- Ag2GeSe2S (Cmc21), V_Ag^{0} defect: r²SCAN+rVV10 change in net magnetic moment per vacancy 0.00 Bohr magnetons
- KNa2CuO2 (I4mm): r2SCAN meta-GGA formation energy from the elements -1.23 eV per atom
- Pr(CN2)F (Cmcm), atoms: as cut: G0W0@r²SCAN (remark: 4f levels left out) quasi-particle gap from single-shot GW 5.14 eV
- (10-2) YCuTeSe surface (P21/c): r²SCAN+rVV10 surface energy per unit area 0.62 J/m2
- rubidium vanadium oxide (Rb2VO3) (Cmcm): r²SCAN+rVV10 (remark: the magnetic order is undecided) largest site-resolved magnetic moment 0.74 Bohr magnetons, saturation magnetization 0.12 T, ferromagnetic stabilization energy relative to the lowest competing magnetic order 0.0 meV per magnetic atom
- intermetallic YAuBi (F-43m): r2SCAN meta-GGA net magnetic moment μ 0.00 μ_B/atom
- (111) intermetallic MnIr2 surface (Cmmm): r2SCAN meta-GGA work function φ 4.74 eV
- (111) intermetallic Sc6Rh7Al16 surface (Fm-3m): r²SCAN+rVV10 surface energy per unit area 1.87 J/m2
- platinum germanide (PtGe4) (Ccce), (010) face: r2SCAN meta-GGA E_ad of H using r²SCAN -0.13 eV, E_ad of O using r²SCAN 0.15 eV, r²SCAN adsorption energy difference ΔE_H* − ΔE_O* -0.27 eV
- intermetallic NaBaSn (Imm2): r2SCAN meta-GGA density 4.39 g/cm³, decomposition energy (negative if stable) 38 meV per atom, E_coh per atom 2.66 eV per atom
- yttrium aluminum oxide (Y3AlO6) (Cmc21): HSE06 hybrid DFT net magnetic moment μ 0.00 μ_B/atom
- Ra2ErO3Cl (P4/nmm): HSE06 hybrid DFT (remark: 4f levels left out) calculated electronic band gap 4.89 eV
- Nb2Te3 (C2/m): r2SCAN meta-GGA flatness of the equilibrium crystal shape 8.447
- K2Sn(SO4)2 (R-3m): r2SCAN meta-GGA density 3.61 g/cm³, decomposition energy (negative if stable) 38 meV per atom, E_coh per atom 4.36 eV per atom
- ordered GeSe0.25S0.75 (P-1), Ti_Ge defect: r²SCAN+rVV10, against HSE06's band edges donor ionization energy 0.96 eV, acceptor ionization energy 1.31 eV, ionisation energy of the defect's deepest level with respect to the closer band edge 0.67 eV
- manganese tin oxide (MnSn2O6) (P42/mnm): HSE06 hybrid DFT atomic volume 11.0 Å³/atom
- Ag2HgSnTe2Se2 (P1): r²SCAN+rVV10 formation energy from the elements -0.20 eV per atom
- cesium zinc indium selenide (CsZnInSe3) (Cmcm): an optimally tuned hybrid (PBE-based) optimally tuned short-range exact-exchange fraction 28.9 %, Wannier function spread (tuning orbital) 2.97 Å²
- (112) ordered Mg0.5Cd0.5S surface (P-4m2): r2SCAN meta-GGA surface energy per unit area 0.57 J/m2
- alpha-strontium metasilicate: r²SCAN+rVV10 atomic volume 14.7 Å³/atom [observed: volume 14.92 Å³/atom (293 K, diffraction)]
- bismuth indium sulfide (Bi3InS6) (P21/m): HSE06+D3 atomic volume 22.9 Å³/atom
- rhombohedral bismuth telluride: r2SCAN meta-GGA r2SCAN high-frequency relative permittivity 22.88 [observed: electronic permittivity 50 (along c)]
- Ca2(O2)F2 (C2/m): r²SCAN+rVV10 splitting between the lowest and next conduction bands at the conduction band minimum 2.16 eV, closest approach in energy of the top valence band to the next lower band around the VBM 0.07 eV, smallest principal effective mass of holes 3.98 m_e, magnitude of the exchange splitting of the valence band edge 0.00 eV, VB1–VB2 splitting at the VBM 0.13 eV
- PdBe16Sn8Ge7As32 (P2): r2SCAN meta-GGA atomic volume 20.9 Å³/atom
- HfGeAs (P4/nmm): r2SCAN meta-GGA net magnetic moment μ 0.00 μ_B/atom
- potassium cerium manganese oxide (K2CeMnO4) (P2/m): r²SCAN+U net magnetic moment μ 0.00 μ_B/atom
- FeCrTeO6 (P42nm), V_Te^{0} defect, at the Te-rich extreme: r²SCAN+U E_f 8.31 eV
- Cu2ZnSnTeSe3 (Cm): HSE06 hybrid DFT calculated minimum direct band gap 0.53 eV, calculated E_g^SOC 0.44 eV
- silver cadmium indium selenide (AgCdInSe3) (C2221): r²SCAN+rVV10 atomic volume 27.9 Å³/atom
- Ta12V36BC12 (Pm), spin-unpolarized: r2SCAN meta-GGA formation energy from the elements -0.38 eV per atom
- PdSiS3 (C2/m), (101) surface: r²SCAN+rVV10 surface energy per unit area 0.19 J/m2
- intermetallic Ti6Al7 (R-3m): DFT (PBEsol) atomic volume 15.8 Å³/atom